First-principles data

At the G0W0 from r2SCAN (with r2SCAN's spin-orbit coupling added) level, Y3Ga5O12 garnet shows a smallest direct bandgap in single-shot GW (G₀W₀) with spin–orbit effects of 6.03 eV and a calculated energy of the minimum direct gap above Eg in G₀W₀ with SO coupling of 0.00 eV.
According to Ziman's formula (on r2SCAN's electron-phonon coupling, with PBEsol's spin-orbit correction), half-Heusler CaAuBi has a r2SCAN phonon-limited temperature coefficient of resistivity α at 300 K with any correction for spin-orbit coupling of 0.345 % per K.
According to r2SCAN, Li3BiS3 (R-3) has a net magnetization of 0.00 μ_B/atom.
At the Boltzmann equation in the hybrid HSE06 level, Cu2Al2TeS3 (C2) shows a κC/(κP + κC) at 300 K (phonon BTE, HSE06) of 2.73 %, a max/min LTC anisotropy at 300 K (DFT-HSE06 + BTE) of 1.29, a lattice contribution to the thermal conductivity at 300 K, minimized over direction (Boltzmann equation, HSE06 hybrid functional) of 3.86 W m-1 K-1, a HSE06 mean relative line width of the phonon modes at 300 K from the Peierls-Boltzmann equation of 3.64 % and a HSE06 lattice thermal conductivity κ_lat at 300 K, averaged over x, y and z of 4.51 W m-1 K-1.
According to HSE06, NaLiAs2S4 (P1) has a calculated lowest direct bandgap of 2.01 eV and a calculated Eg (with SOC) of 1.97 eV.
According to r2SCAN, Dy6Ni2Sn (Immm) has a mean imaginary relative permittivity ε″ due to interband transitions in the 800–2500 nm range of 38.5, a mean absorption cross section per unit volume of a small sphere in water at wavelengths from 700 to 1350 nm of 5.7 μm² per μm³ and a mean absorption cross section per unit volume of a small sphere in water at wavelengths from 400 to 700 nm of 17.5 μm² per μm³.
According to r2SCAN, LiAgO (I4/mmm) has a net magnetization of 0.00 μ_B/atom.
According to r2SCAN, ZrNbC2 (I41/amd) has a net magnetization of 0.00 μ_B/atom.
At the r2SCAN level, Sc2Ge2O7 (scandium pyrogermanate) (P21/m) shows a bulk elastic modulus of 111 GPa.
At the phonons alone in r2SCAN, at 300 K level, NbSi (Cmcm) shows a r2SCAN electron mean free path at 300 K, including any spin-orbit correction of 4.1 nm and a phonon contribution to the electrical resistivity at 300 K at the r2SCAN level, with any spin-orbit coupling (SOC) correction included of 31.45 uOhm cm.
At the r2SCAN level, Li2AuIn (F-43m) shows a density ρ of 7.96 g/cm^3, a ΔE vs. competing phases of -36 meV per atom, an E_coh per atom of 2.76 eV per atom and a total density of states (TDOS) at EF of 0.29 per eV per atom.
According to Boltzmann equation in r2SCAN, CuAlTe2 (I-42d) has a proportion of κL due to wave-like phonon tunnelling at 300 K (Boltzmann equation, r2SCAN) of 1.13 %, a ratio of largest to smallest principal lattice thermal conductivity at 300 K from the phonon Boltzmann equation at the r²SCAN level of 1.01, a lattice thermal conductivity along the least conductive direction at 300 K (BTE, r2SCAN) of 9.76 W m-1 K-1, an average phonon broadening relative to mode frequency at 300 K from the BTE with the r2SCAN functional of 1.07 % and a r2SCAN BTE lattice thermal conductivity at 300 K, averaged over x, y and z of 9.85 W m-1 K-1. As measured, it has a thermal conductivity of 5.6 W/(m K) (300 K, less the electrons' part).
According to PBEsol, Y2Ni4AlSi3 (P-4m2) has a Δω = ω(compressed) − ω0 of the highest Raman-active mode at 1% linear compression of 22.0 1/cm.
At the r2SCAN level, VRh (Cmmm) shows a density ρ of 9.46 g/cm^3, a ΔE vs. competing phases of -43 meV per atom and a total density of states (TDOS) at EF of 0.47 per eV per atom.
At the r2SCAN level, ScSnO2 (R-3m) shows a modulus of elasticity in shear of 58 GPa and a tensile modulus of 151 GPa.
According to AMSET without the carriers' screening of phonons (r2SCAN's bands fitted to HSE06's, with spin-orbit coupling), Zn2SiSe4 (I-42m) has a p-type carrier mobility at 600 K computed with AMSET of 5 cm² V⁻¹ s⁻¹, an AMSET power factor S²σ at optimal hole doping at 600 K of 14.4 μW/(cm K²), a Seebeck coefficient calculated with AMSET at 600 K and a hole concentration of 10¹⁹ cm⁻³ of 551 uV/K, a figure of merit zT at 600 K and optimal hole doping, using an assumed value of κl of 0.63, a hole drift mobility along the second-best axis at T = 600 K from AMSET of 4 cm² V⁻¹ s⁻¹ and a hole POP scattering rate at 600 K (undoped crystal) of 239.5 per ps.
At the r2SCAN+rVV10 level, BeZnSn2As4 (I-4) shows a formation energy of -0.25 eV per atom.
At the r2SCAN level, Hf3N (P6322) shows a density ρ of 13.13 g/cm^3, a ΔE vs. competing phases of -22 meV per atom, an E_coh per atom of 7.02 eV per atom and a total density of states (TDOS) at EF of 0.24 per eV per atom.
According to r2SCAN+rVV10, Sr3Pd2 (I4/mmm) has a density ρ of 5.20 g/cm^3, a ΔE vs. competing phases of 81 meV per atom, an E_coh per atom of 3.38 eV per atom and a total density of states (TDOS) at EF of 0.46 per eV per atom.
At the Meep, on r2SCAN level, Sc4C2S (Cmcm) shows a wire-grid polarizer extinction ratio at 365 nm of 21.5 dB and a wire-grid transmittance T at λ = 365 nm of 67 %.
According to Boltzmann equation in r2SCAN+rVV10, InAl2P3 (Cc) has an off-diagonal share of the phonon thermal conductivity at 300 K (r2SCAN including dispersion interactions) of 0.48 %, a ratio of largest to smallest principal lattice thermal conductivity at 300 K from the phonon Boltzmann equation at the r²SCAN level of 1.21, a lattice thermal conductivity along the least conductive direction at 300 K (BTE, r2SCAN) of 21.52 W m-1 K-1, a r2SCAN+vdW average phonon linewidth-to-frequency ratio at 300 K of 0.5 % and a r2SCAN BTE lattice thermal conductivity at 300 K, averaged over x, y and z of 24.27 W m-1 K-1.
According to r2SCAN, beta-silicon nitride (P63/m) has a density ρ of 3.20 g/cm^3, a ΔE vs. competing phases of -498 meV per atom and an E_coh per atom of 6.01 eV per atom. Measurements on it find a density of 3.2 g/cm³ (ceramic, hot-pressed, >95% Si3N4). Measurements on Si3N4 (hexagonal) find a cohesive energy of 5.93 eV per atom (atomization energy from thermochemical data at 298 K).
At the r2SCAN level, Pd4Cu3Al2(109) surface (I4/mmm) shows a work function Φ of 4.81 eV.
According to r2SCAN, BaTi5O11 (barium pentatitanate) (P21/c) has a calculated lowest direct bandgap of 3.14 eV.